Simulation summary

orthorhombic CoPt3Ni2Cu6 (Pmm2), biaxial ε∥ = +2.4%, (100) plane by PBEsol → atomic volume 13 Å3/atom
cubic perovskite yttrium orthoaluminate, at a pressure of 2.5 GPa by MACE-MPA-0 (machine-learned potential) → atomic volume 10 Å3/atom [experiment: YAlO3 (P63/mmc) at ambient pressure: volume 12.34 Å³/atom (diffraction)]
rhombohedral CdSiN2 (R3m) by PBE+D3 → atomic volume 12 Å3/atom
trigonal PbGe2C (P3m1), at a pressure of 4 GPa by r2SCAN+rVV10 → atomic volume 18 Å3/atom
Re2MoO9 (Cmmm) by PBE → atomic volume 15 Å3/atom
monoclinic AgAsSSe (P2_1/m) by PBEsol → atomic volume 19 Å3/atom
orthorhombic ordered Sn0.25Si0.75 (Fmm2), biaxial ε∥ = -0.75%, (010) plane by PBEsol → atomic volume 24 Å3/atom
Cd2HgSSe2 (I-4m2) by Stillinger-Weber (force field) → atomic volume 27 Å3/atom
W2MoSi6 (C222), +1.5% uniaxial strain along [100] by MACE-MPA-0 (machine-learned potential) → atomic volume 14 Å3/atom
monoclinic GeSi2O6 (C2) by LDA → atomic volume 12 Å3/atom
antifluorite rubidium selenide, at a pressure of 4 GPa by SCAN → atomic volume 36 Å3/atom [experiment: Rb2Se (Fm-3m) at ambient pressure: volume 42.97 Å³/atom (diffraction)]
trigonal ordered Ge0.125Si0.875C (P3m1), uniaxial [0001] strain of +0.75% by PBE → atomic volume 11 Å3/atom
tetragonal Mg6AuAg (I4/mmm) by MACE-MPA-0 (machine-learned potential) (remark: doubtful) → atomic volume 20 Å3/atom
hexagonal osmium (Os) (P6_3/mmc), uniaxial [11-20] strain of -1% by LDA → atomic volume 14 Å3/atom [experiment: unstrained Os (P63/mmc): volume 13.99 Å³/atom (diffraction)]
monoclinic MnSbO3 (C2/m) by PBE+U → atomic volume 13 Å3/atom
Ga2AlP2As (P3m1), +2% uniaxial strain along [1-100] by GFN1-xTB (tight binding) → atomic volume 23 Å3/atom